Calculated properties

[DFT (r2SCAN)] RhPdSe₄ (P2/m): ρ(300 K) = 25.0 μΩ-cm
[DFT (r2SCAN)] Ti₅Si₃O (P6₃/mcm): ρ(300 K) = 50.0 μΩ-cm
[PBEsol+SOC] Ir₂Si (Pnma): ρ(300 K) = 66.0 μΩ-cm
[DFT (r2SCAN)] GaIrTa (P-62m): ρ(300 K) = 66.0 μΩ-cm
[DFT (r2SCAN)] CaSi3 (I4/mmm): ρ(300 K) = 28.0 μΩ-cm
[DFT (r2SCAN)] Sc3Rh4In (R-3m): ρ(300 K) = 18.0 μΩ-cm
[PBEsol+SOC] WP₂ (C2/m): ρ(300 K) = 50.0 μΩ-cm
[PBEsol+SOC] CuZr₂Sb₃ (P-4m2): ρ(300 K) = 45.0 μΩ-cm
[DFT (r2SCAN)] AlScGe (Cmcm): ρ(300 K) = 21.0 μΩ-cm
[DFT (r2SCAN)] C14 Mg₂Sr: ρ(300 K) = 23.0 μΩ-cm
[DFT (r2SCAN)] B20 NiSi: ρ(300 K) = 36.0 μΩ-cm [measured: NiSi (Pnma): resistivity = 14 μΩ cm]
[DFT (r2SCAN)] AlPt₅P (P4/mmm): ρ(300 K) = 21.0 μΩ-cm
[DFT (PBEsol)] MnCo4Ge6 (I-42m): ρ(300 K) = 54.0 μΩ-cm
[DFT (r2SCAN)] SnGaRh₄Mg₂ (P4/mmm): ρ(300 K) = 4.2 μΩ-cm
[PBEsol+SOC] Zr₂Hf₂C₃ (C2/m): ρ(300 K) = 22.0 μΩ-cm
[DFT (r2SCAN)] Rh₆SrSiAs₃ (P-6m2): ρ(300 K) = 33.0 μΩ-cm
[DFT (r2SCAN)] GaCu₂LaSi (P4/nmm): ρ(300 K) = 18.0 μΩ-cm
[DFT (r2SCAN)] vasilite (Pd₁₆S₇): ρ(300 K) = 190.0 μΩ-cm
[DFT (r2SCAN)] Ti2V3C4 (C2/m): ρ(300 K) = 39.0 μΩ-cm
[DFT (PBEsol)] hexagonal SnFe: ρ(300 K) = 30.0 μΩ-cm [measured: resistivity = 75 μΩ cm (single crystal, along c, 295 K, low end of the abstract's range over current directions)]
[DFT (r2SCAN)] Zn₃Nd (Pnma): ρ(300 K) = 76.0 μΩ-cm
[DFT (PBEsol)] Pd₈Co (I4/mmm): ρ(300 K) = 5.5 μΩ-cm
[DFT (r2SCAN)] Hf₅Si₃ (P6₃/mcm): ρ(300 K) = 37.0 μΩ-cm
[DFT (r2SCAN)] Mn₅Nb₄Ti (P4/mmm): ρ(300 K) = 6.0 μΩ-cm
[DFT (r2SCAN)] CuS₂ (Pnnm): ρ(300 K) = 21.0 μΩ-cm
[DFT (r2SCAN)] ZnNiLa (P-62m): ρ(300 K) = 74.0 μΩ-cm
[DFT (r2SCAN)] Ni₈MgLa₃ (R3m): ρ(300 K) = 69.0 μΩ-cm
[DFT (PBEsol)] Co2FeGa (P4/mmm): ρ(300 K) = 11.0 μΩ-cm [measured: Co2FeGa (Fm-3m): resistivity = 20 μΩ cm (polycrystal, 295 K, DC four-terminal)]
[DFT (PBEsol)] Tl₃Eu (P6₃/mmc): ρ(300 K) = 36.0 μΩ-cm
[DFT (r2SCAN)] ZnSc₃O (Pm-3m): ρ(300 K) = 24.0 μΩ-cm
[DFT (r2SCAN)] Zr₂HfN (Cmc2₁): ρ(300 K) = 62.0 μΩ-cm
[DFT (r2SCAN)] Ga₃Zr₅O (P6₃/mcm): ρ(300 K) = 140.0 μΩ-cm